Formula & Space group & System & Functional & Remark & Result & observed \\
\hline
K2CdGeS4 & C2 & - & SG4 & - & one-third of the trace of the high-frequency dielectric tensor 4.564; directionally averaged long-wavelength refractive index 2.136 & - \\
ZnAl2SnAs4 & I-42m & - & PBEsol & doubtful & one-third of the trace of the high-frequency dielectric tensor 12.41; directionally averaged long-wavelength refractive index 3.523 & - \\
Cs2PdSe2 & Immm & - & PBEsol & doubtful & one-third of the trace of the high-frequency dielectric tensor 6.692; mean phonon thermal conductivity κph at a temperature of 300 K 1.812 W/m-K; average κL at 300 K (isotopically pure) 1.823 W/m-K; directionally averaged long-wavelength refractive index 2.587 & - \\
B3 BeSe & - & under an applied pressure of 10 GPa & SOGGA11 & - & one-third of the trace of the high-frequency dielectric tensor 6.407; directionally averaged long-wavelength refractive index 2.531; ne − no 0.000 & BeSe (F-43m) at ambient pressure: electronic permittivity 6.1 \\
Be2Sn2PAs3 & C2 & - & PBEsol & doubtful & one-third of the trace of the high-frequency dielectric tensor 12.97; directionally averaged long-wavelength refractive index 3.602 & - \\
Cs2Rb2NaAg3S4 & Fmm2 & - & PBEsol & doubtful & one-third of the trace of the high-frequency dielectric tensor 5.370; directionally averaged long-wavelength refractive index 2.317 & - \\
BeCd4Te5 & I-4 & under an applied pressure of 2 GPa & PBEsol & doubtful & one-third of the trace of the high-frequency dielectric tensor 8.616; directionally averaged long-wavelength refractive index 2.935 & - \\
Ge2N2O & Cmc2_1 & - & r2SCAN & - & one-third of the trace of the high-frequency dielectric tensor 3.834; directionally averaged long-wavelength refractive index 1.958 & Ge2N2O (phase not stated): refractive index 1.8 (film, GeO2 layer nitrided by long ammonia anneal) \\
MgZnSb2O7 & C2 & - & PBEsol+D3(BJ) & - & one-third of the trace of the high-frequency dielectric tensor 3.746; directionally averaged long-wavelength refractive index 1.935 & - \\
KN3 & R-3m & - & r2SCAN & - & one-third of the trace of the high-frequency dielectric tensor 2.141; directionally averaged long-wavelength refractive index 1.463; ne − no 0.358 & KN3 (I4/mcm): electronic permittivity 2.3, size of the birefringence 0.14 (at 589 nm, approximate value) \\
MgZn7O8 & P3m1 & - & r²SCAN+D3(BJ) & - & one-third of the trace of the high-frequency dielectric tensor 4.052; directionally averaged long-wavelength refractive index 2.013 & - \\
CaBi2O6 & P-31m & - & r2SCAN & - & one-third of the trace of the high-frequency dielectric tensor 4.288; directionally averaged long-wavelength refractive index 2.071 & - \\
sphalerite ZnTe & - & strained +6.75% in shear between [001] and [110] & LDA & doubtful & one-third of the trace of the high-frequency dielectric tensor 9.276; directionally averaged long-wavelength refractive index 3.046 & unstrained ZnTe (F-43m): electronic permittivity 7.3 (optical dielectric constant); unstrained ZnTe (cubic, point group -43m, F-43m): refractive index 2.93 (single crystal, at 690 nm) \\
BaSrTe2O8 & R-3 & - & r2SCAN & - & one-third of the trace of the high-frequency dielectric tensor 3.096; directionally averaged long-wavelength refractive index 1.760; ne − no -0.050 & - \\
GaPOS3 & P1 & - & r²SCAN+D3(BJ) & - & one-third of the trace of the high-frequency dielectric tensor 4.416; directionally averaged long-wavelength refractive index 2.101 & - \\
AuAsO2 & P21/m & - & PBEsol & - & one-third of the trace of the high-frequency dielectric tensor 8.205; directionally averaged long-wavelength refractive index 2.864 & - \\